First-principles data

When OsSn (P213, no. 198) is calculated with r²SCAN, the K_0 is 188 GPa.

When O'3-sodium nickel oxide is calculated with r2SCAN+U, the K_0 is 126 GPa. Measurements on NaNiO2 (C2/m) find a bulk modulus of 119.6 GPa (monoclinic Jahn-Teller distorted layered, 290 K, high-pressure neutron powder diffraction).

We ran r²SCAN on Hf4Fe4Ge7 (I4/mmm, no. 139) and found that its K_0 is 140 GPa.

We ran r2SCAN+rVV10 on ordered AlSb0.5As0.5 (I-42d, no. 122) and found that its K_0 is 66 GPa.

We ran r²SCAN on CrNi4 (I4/m, no. 87) and found that its K_0 is 200 GPa.

When wurtzite zinc telluride is calculated with r2SCAN+rVV10, the K_0 is 52 GPa. In the lab, ZnTe (zincblende, F-43m) shows a bulk modulus of 51 GPa.

We ran r²SCAN on NbNiAl (Imma, no. 74) and found that its K_0 is 188 GPa.

We ran r²SCAN on Mn3Si2Se6 (P-31c, no. 163) and found that its K_0 is 47 GPa.

When TbCoGa4Ge (P4/mmm, no. 123) is calculated with r²SCAN, the K_0 is 96 GPa.

When Hf5AgBi3 (P63/mcm, no. 193) is calculated with r²SCAN, the K_0 is 117 GPa.

When DyMgSn (I4/mmm, no. 139) is calculated with r2SCAN+rVV10, the K_0 is 64 GPa.

We ran r²SCAN on Nd2Fe15Al2 (R-3m, no. 166) and found that its K_0 is 117 GPa.